Calculations on In2AlN3 (space group Cmc21) (+3% biaxial (001) strain at constant perpendicular cell length) with SevenNet-0 (machine-learned potential) yield an energy relative to the unstrained cell of 25.45 meV/atom and a mean in-plane stress, positive in tension of 9.006 GPa. With GGA-PBE, we obtain for Mg3Cu2O5 (space group Immm) a density of 4.804 g/cm³, a mean distance to the nearest neighbour of 2.116 Å, a lattice constant a of 3.028 Å, a lattice constant b of 4.261 Å, a lattice constant c of 15.00 Å and a mean distance from the Cu site to its 6 nearest neighbours of 2.143 Å. Calculations on SbSI (space group Pnma) with PBE+D3(BJ) yield a longest distance from I to its first shell of neighbours of 3.120 Å. With GGA-PBE, we obtain for NaCl-type BaTe (uniaxially strained by +2.4% along [001]) a computed band gap of 1.62 eV. Calculations on a 2D sheet of SnIn2Te4 with HSE yield a computed band gap of 0.00 eV. With vdW-DF-cx, we obtain for HfZr3O8 (space group Pmm2) (ε_biax = +3% in the (001) plane) an electron effective mass of 0.76 electron masses. With r²SCAN, we obtain for W2MoCrN4 (space group P-3m1) (uniaxially strained by -2% along [0001]) (remark: doubtful) an energy relative to the unstrained cell of 8.378 meV/atom and a uniaxial stress, positive in tension of -14.21 GPa. Calculations on MgZnIn4O8 (space group F-43m) with SevenNet-0+D3(BJ) (machine-learned potential) yield a longitudinal speed of sound in a polycrystal of 5.735 km/s, a transverse speed of sound in a polycrystal of 2.801 km/s and an elastic Debye temperature of 398.3 K. Calculations on Hg (space group P6/mmm) (uniaxially strained by +1.6% along [0001]) with r²SCAN+D3(BJ) (remark: doubtful) yield a density of states within about 0.2 eV of the Fermi level of 0.155 states/eV per atom. Calculations on MnHgSe2 (space group Cm) (uniaxially strained by +3% along [001]) with GGA-PBE yield a longest distance from Mn to its first shell of neighbours of 2.580 Å and a mean transverse strain of -1.056 %. Calculations on ZrPtS4 (space group P2/m) (uniaxially strained by +2% along [001]) with GGA-PBEsol yield a computed smallest direct gap of 0.759 eV. Calculations on a 2D sheet of W2S3Se (uniaxial strain of +4% parallel to the shortest primitive vector, no Poisson relaxation) with r²SCAN (remark: doubtful) yield an ionization energy of 5.45 eV. Calculations on half-Heusler HfPtGe (space group F-43m) with GGA-PBEsol yield an elastic constant C44 of 82.81 GPa, a Poisson's ratio (Hill average) of 0.324, a longitudinal speed of sound in a polycrystal of 4.410 km/s, a transverse speed of sound in a polycrystal of 2.249 km/s and an elastic Debye temperature of 281.1 K. Calculations on CdHgPCl (space group Pmm2) with HSE06@PBE yield a computed band gap of 1.61 eV. With LDA, we obtain for Mn3Co2NiGe6 (space group Cmmm) a density of states within about 0.4 eV of the Fermi level of 0.735 states/eV per atom, a spin polarisation near the Fermi level of 22.24 % and a largest spin moment on one atom of 1.446 μB. With MACE-MPA-0 (machine-learned potential), we obtain for rutile SnO2 (space group P42/mnm) (ε_biax = -1% in the (001) plane) a lowest optical phonon at the zone centre (negative if imaginary) of 102.6 cm⁻¹. Calculations on TaNb2P3 (space group Cm) with GGA-PBEsol yield a formation energy of -1.08 eV per atom. Calculations on CaZnO2 (space group I41/amd) with optB88-vdW yield a lowest optical phonon at the zone centre (negative if imaginary) of -142.1 cm⁻¹. With PBE+D3(BJ), we obtain for Pt4Se5Te3 (space group P3m1) (uniaxially strained by +1% along [1-100]) a computed band gap of 0.00 eV. Calculations on zinc-blende GaP with PBE+D3(BJ) yield a volume of 20.4 Å³ per atom. In the lab, GaP (F-43m) shows a volume of 20.24 Å³/atom (diffraction). Calculations on SnSi3C2Ge2 (space group Cm) with GGA-PBEsol yield a formation energy of 0.28 eV per atom. With GGA-PBE, we obtain for SnGeSi4N8 (space group Pm) (-1% biaxial strain in the (001) plane) a volume of 11.7 Å³ per atom. With GGA-PBE, we obtain for Y3Sc2GaN6 (space group P3m1) a formation energy of -1.43 eV per atom. Calculations on a 2D sheet of MoSTe with GGA-PBE (remark: doubtful) yield an ionization energy of 4.39 eV. With PET-OMAD-S+D3(BJ) (machine-learned potential), we obtain for Cd2STe (space group P3m1) (uniaxially strained by +1% along [11-20]) a volume of 28.3 Å³ per atom. Calculations on Sn3SrNb2O9 (space group P-3m1) with GGA-PBEsol yield a computed smallest direct gap of 2.084 eV. Calculations on NiCuZn2 (space group Pmmm) (ε_biax = +2.4% in the (010) plane) with GGA-PBE yield a volume of 12.6 Å³ per atom. With GGA-PBE, we obtain for SnGe (space group F-43m) (at 1.5 GPa) a lattice constant a of 6.146 Å, a density of 5.474 g/cm³, a mean distance to the nearest neighbour of 2.661 Å, a shortest distance from Sn to its first shell of neighbours of 2.661 Å, a longest distance from Sn to its first shell of neighbours of 2.661 Å and a change in volume of -3.082 %. Calculations on TiO2-II (ε_biax = -0.75% in the (100) plane) with GFN1-xTB (tight binding) yield a hole mass (harmonic mean over directions) of 1.036 m_e, an energy relative to the unstrained cell of 1.034 meV/atom and a mean in-plane stress, positive in tension of -2.438 GPa. As measured, unstrained TiO2 (anatase, I41/amd) has a hole mass of 0.8 m_e (298 K). With GGA-PBE, we obtain for CoAuAg2 (space group Pmm2) a formation energy of 0.24 eV per atom. Calculations on MgSnO3 (space group R3m) (ε_biax = +2% in the (0001) plane) with rev-vdW-DF2 yield a lowest optical phonon at the zone centre (negative if imaginary) of 42.53 cm⁻¹. Calculations on CdPbSTe (space group R3m) with PET-OMAD-S (machine-learned potential) yield a volume of 26.1 Å³ per atom.